Computed values

RuNbO₄ (010) (Cmmm)
functional: r2SCAN
work function: 5.08 eV

Fe2Zn (I4/mmm)
functional: r2SCAN+rVV10, for the best-conducting or the mean polarisation
remark: above a zero of ε1 at 5.24 eV that is too damped to count
energy ħω_pl of the lowest plasma resonance (highest-conductivity or mean polarisation): 15.02 eV

Na₂Ni₃(PO₄)₂(OH)₂ (C2/m)
functional: r2SCAN+U
volume per atom: 10.2 Å3/atom

TaTeS (P2₁/m)
functional: r2SCAN+rVV10
ΔH_f: -0.79 eV atom⁻¹

epsilon1-copper germanide (Pmmn)
functional: OFR2
calculated VBM–CBM gap: 0.00 eV

LiTi4O8 (Cm)
functional: r2SCAN
compression modulus: 187 GPa

GaGe₂As (I4̄2d), temperature: 300, mass of: As, mass: 121.8
functional: Boltzmann equation in r2SCAN+rVV10, with As's mass set to 121.8
orientation-averaged phonon thermal conductivity at 300 K from the Boltzmann transport equation using r²SCAN and a modified mass for one element: 24.76 W/m-K
r2SCAN Boltzmann-transport lattice thermal conductivity κ_l along the best-conducting direction at 300 K after mass substitution on one element: 25.21 W/m-K
lattice thermal conductivity along the least conductive direction at 300 K (BTE, r2SCAN, one element's atomic mass modified): 23.84 W/m-K
lattice thermal conductivity anisotropy κ_max/κ_min at 300 K with one element's mass changed (BTE, r2SCAN): 1.06
isotopically pure average lattice thermal conductivity at 300 K (r2SCAN, BTE, one element's mass changed): 25.73 W/m-K
average frequency-normalised phonon broadening at 300 K from Boltzmann transport in r2SCAN with a modified mass for one element: 0.50 %

tetragonal hafnium tetrafluoride
functional: Boltzmann equation in the hybrid HSE06
relative coherence contribution to the lattice thermal conductivity at 300 K (BTE, HSE06): 11.36 %
HSE06 Boltzmann-transport lattice thermal conductivity anisotropy (highest/lowest direction) at 300 K: 1.65
lattice thermal conductivity along the least conductive direction at 300 K (BTE, HSE06): 4.50 W/m-K
HSE06 mean relative line width of the phonon modes at 300 K from the Peierls-Boltzmann equation: 2.54 %
orientation-averaged phonon thermal conductivity at 300 K calculated with the HSE06 hybrid functional: 5.47 W/m-K

Fe₅Co (Cmmm)
functional: Meep, on r2SCAN
image contrast of the mask's dense lines: 93.9 %
mask-induced best-focus difference between two pitches: 15.9 nm

dicyanogen (Pbca)
functional: HSE06
hole Fermi surface complexity factor (HSE06): 1.1
hole mass m_h along the lowest-mass direction with the HSE06 hybrid functional: 2.58 m0
m_h* in the heaviest direction (HSE06): 6.33 m0
smallest HSE06-calculated vertical energy distance from the hole band to the next band near the VB edge: 0.04 eV
assured p-type complexity factor at the HSE06 level: 1.1
assured DOS mass m_d* for holes from HSE06: 3.35 m0

Rb2GeTeO6 (Fm-3m)
functional: HSE06
calculated VBM–CBM gap: 0.00 eV

dihafnium sulfide (P6₃/mmc)
functional: G₀W₀@r2SCAN
inelastic lifetime τ of 2 eV electrons in the G0W0 approximation: 5.2 fs
electron IMFP at 2 eV (G0W0): 2.5 nm
electron IMFP at 5 eV (G0W0): 0.6 nm
hot-hole lifetime at 2 eV (G0W0): 4.9 fs
hole IMFP at 2 eV (G0W0): 1.3 nm

rosiaite (lead metaantimonate), (0001)-oriented surface
functional: r2SCAN
ionization energy: 5.95 eV

Sr₄CaO₅ (I4/m)
functional: r2SCAN
volume per atom: 16.5 Å3/atom

ilmenite-type calcium stannate
functional: HSE06
calculated VBM–CBM gap: 4.85 eV
experiment: band gap = 4.4 eV (powder, optical absorption)

Sc₃SnB (Pm3̄m)
functional: PBEsol
ΔH_f: -0.64 eV atom⁻¹

Ho₅S₄ (R3̄m)
functional: r2SCAN
remark: 4f moments left out; the magnetic order is undecided
magnetic moment: 0.00 μB per atom

α-molybdenum disilicide (I4/mmm)
functional: r2SCAN+rVV10, for the best-conducting or the mean polarisation
interband onset energy (interband ε₂ = 1, best-conducting or average polarisation): 0.79 eV

MgPd₃As (Pnma)
functional: Meep, on r2SCAN+rVV10
image contrast of the mask's dense lines: 95.7 %
mask-induced best-focus difference between two pitches: 9.1 nm

LiZr₂S₄ (100) (Fd3̄m)
functional: r2SCAN+rVV10
surface formation energy: 0.69 J m⁻²

stetindite (cerium(IV) silicate)
functional: r2SCAN
magnetic moment: 0.00 μB per atom

MgVO₃ (Cmcm), start: r²SCAN
functional: spin-polarised G₀W₀@r2SCAN
energy of the lowest unoccupied d state above the CBM (G0W0 from r2SCAN): 0.00 eV

Bi2Sn2Se5 (P-3m1)
functional: r2SCAN+rVV10
ΔH_f: -0.44 eV atom⁻¹

MgHg₂ZnS₄ (I4̄)
functional: r2SCAN+rVV10
magnetic moment: 0.00 μB per atom